At the r2SCAN level, Sc2NbSbO8 in Cm shows a formation enthalpy of -2.91 eV/atom. At the MACE-MPA-0 (machine-learned potential) level, Cu2FeSnS4 in I-42m shows a formation enthalpy of -0.34 eV/atom. In experiments on it, the formation enthalpy is -417.3 kJ/mol (298.15 K, calorimetry of reaction from binary sulfides). At the PBE level, Co2HgCd in Fm-3m (remark: not the ground state) shows a formation enthalpy of 0.50 eV/atom. At the r2SCAN level, PbSrNb2O6 in P4/mmm shows a formation enthalpy of -2.68 eV/atom.